Simulation summary

| compound | symmetry | case | lab value | functional | remark | result |
|---|---|---|---|---|---|---|
| Al2 Au6 Cu1(001) slab | Fmmm | 18.6 Å thick | - | r2SCAN+SOC | doubtful: it includes the strain energy of another functional's geometry | surface energy 1.11 J/m² |
| Mo4 Nb1 Ta2 W2(100) slab | C2/m | 12.8 Å thick | - | DFT-r2SCAN | - | surface energy 3.45 J/m² |
| Mg3Ru | I4/mmm | neutral Mg vacancy (site 3 of 3), 32-atom cell, Ru-rich | - | DFT-HSE06 | doubtful: it includes the strain energy of another functional's geometry | defect formation energy 1.05 eV |
| As2 Hg1 Sn1 | I4̄2d | Ge atom occupying a Sn lattice site (GeSn), 1/8 substitution | - | CAM-B3LYP | doubtful | theoretical widest gap near the Fermi level 1.049 eV; theoretical gap between filled and empty levels 1.049 eV |
| Co5 Ge4 Hf1 Pd1 | Amm2 | - | - | WC | doubtful: it includes the strain energy of another functional's geometry | energy of formation -0.32 eV per atom |
| Ru3Ir2NiAl2 | - | (110) film, about 8 Å thick (on the ordered crystal's own axes), with Cu for the outermost Al | - | DFT-r2SCAN | - | density of states within about 0.2 eV of the Fermi level 0.978 states/eV per atom |
| Cd1 Hg1 S3 Zn1 | Cc | - | - | DFT-r2SCAN | - | energy of formation -0.68 eV per atom |
| Ca1 In6 Pd6 | C2/m | - | - | DFT-r2SCAN | - | lattice constant a 10.69 Å; lattice constant b 9.743 Å; lattice constant c 5.610 Å |
| Mg6 Ti1 Y1 | P4/mmm | La atom occupying an Y lattice site (LaY), 1/4 substitution | - | DFT-HSE06 | - | density of states within about 0.4 eV of the Fermi level 0.480 states/eV per atom; spin polarisation near the Fermi level -15.52 %; net spin moment of the cell 10.92 μB; largest spin moment on one atom 1.885 μB |
| Fe2 Ru1 Sn3 | Imma | - | - | PET-OMat-S (machine-learned potential) | - | transverse speed of sound in a polycrystal 2.473 km/s; elastic Debye temperature 309.1 K |
| Al2 B1 In1 N4 | P4̄2m | - | - | DFT-r2SCAN | - | theoretical widest gap near the Fermi level 2.507 eV; theoretical gap between filled and empty levels 2.507 eV |
| VPdS2 | P-6m2 | neutral V vacancy, 36-atom cell | - | DFT-r2SCAN | - | density of states within about 0.4 eV of the Fermi level 0.536 states/eV per atom |
| TiAu2 | I4/mmm | - | - | N12 | doubtful: the run may have ended in a false, metastable or unconverged electronic or spin state | spin polarisation near the Fermi level 0.78 %; largest spin moment on one atom 0.014 μB |
| AgAlSe2 | R-3m | - | AgAlSe2 (chalcopyrite, I-42d): band gap 2.55 eV | DFT-HSE06 | - | theoretical band gap 1.81 eV |
| Co1 Ti3 | Cmcm | neutral Ti vacancy defect (VTi) (14-fold site), cobalt-rich, 24 atoms/cell | - | DFT-PBEsol | - | defect formation energy 2.36 eV |
| Ir1 Mn1 Ti4 | P4/mmm | Ag atom occupying an Ir lattice site (AgIr), 1/4 substitution | - | EV93 | - | density of states within about 0.4 eV of the Fermi level 1.161 states/eV per atom; spin polarisation near the Fermi level -18.87 %; largest spin moment on one atom 0.965 μB |
| Ag4CuZn5 | P4/mmm | (110) surface, 6.3 Å film | - | DFT-r2SCAN | - | mean distance to the nearest neighbour 2.651 Å; distance between the film's outermost nuclei 4.292 Å; shortest distance between two atoms 2.457 Å |
| Na3Ba3PBi2 | P31m | neutral P interstitial, 27-atom cell | - | DFT-r2SCAN | - | net spin moment of the cell 1 μB; largest spin moment on one atom 0.173 μB |
| Cu4AlGa2BS8 | C2 | - | - | DFT-r2SCAN | - | hole mass (harmonic mean over directions) 0.843 m_e; energy of mixing from Cu2AlGaS4 and Cu2GaBS4 in the I-4 structure 16.45 meV/atom |
| Al2 Ga1 In2 N5 | I4̄m2 | neutral Al vacancy defect (VAl), pure-element reservoirs, 50-atom supercell | - | DFT-HSE06 | doubtful: it includes the strain energy of another functional's geometry | defect formation energy 9.38 eV |
| BeCu2SnTe4 | I-4 | Ag substituting for Cu (site 1 of 2), 1 in 8 | - | BLYP | - | theoretical widest gap near the Fermi level 0.404 eV; theoretical gap between filled and empty levels 0.064 eV |
| SnGe5 | Cmc21 | (100) surface, 12.3 Å film, hydrogen-capped | - | DFT (LDA) | doubtful: it includes the strain energy of another functional's geometry | surface energy relative to the bulk and H2 molecules 0.332 J/m² |
| VMoO₅ (vanadyl molybdate) | P4/n | - | ordered moment 0.41 μB (for V, 2 K, neutron powder diffraction) | optB88-vdW | - | largest spin moment on one atom 0.851 μB |
| powellite (calcium molybdenum oxide) | - | H atom occupying an O lattice site (HO), 1/16 substitution | - | DFT-PBEsol | doubtful: two programs disagree under PBEsol | largest spin moment on one atom 0.421 μB |
| Mo1 Nb8 V2 | - | (100) thin film, thickness ≈ 8 Å, indices referred to the ordered cell | - | DFT (LDA) | - | density of states within about 0.2 eV of the Fermi level 1.350 states/eV per atom |
| K2CdPbO4 | P2/m | - | - | DFT-r2SCAN | - | theoretical widest gap near the Fermi level 1.281 eV; theoretical gap between filled and empty levels 1.205 eV |
| Cu1 Ir4 La2 Si3 | P4̄m2 | neutral Si vacancy defect (VSi) (5-fold site), 30 atoms per supercell | - | SOGGA | - | density of states within about 0.4 eV of the Fermi level 0.484 states/eV per atom |
| Ge1 Pt1 S1(100) slab | Pca2₁ | 8.8 Å thick | - | DFT-PBEsol | - | ionization potential 4.85 eV |
| TiIr2Co3Al2 | P-4m2 | neutral Co vacancy (14-fold site), 32-atom cell | - | DFT-r2SCAN | doubtful | net spin moment of the cell 16.97 μB |
| Cr2 Hf3 N5 | I4/mmm | - | - | DFT-r2SCAN | - | volume 10.9 Å³ per atom |
| InGaSe3 | C2/m | sheet, 2 layers | - | HSE03 | - | theoretical smallest direct gap 1.580 eV |
| Pd3Ni4 | R3m | (11-20) surface, 3.9 Å film | - | DFT-r2SCAN | - | net moment 0.67 μB per atom |